BiOF [R-3m] was studied in GW (G₀W₀@PBE), where its theoretical band gap equals 3.70 eV. When BiOF (P4/nmm) is measured, the optical gap is 3.67 eV (from a Tauc plot for an indirect gap, at an unstated temperature, by diffuse reflectance, on a powder).

Within BEEF-vdW, Ru4NiCu3Al8 [Amm2] (+0.5% biaxial strain in the (010) plane) is found to have a theoretical band gap of 0.00 eV.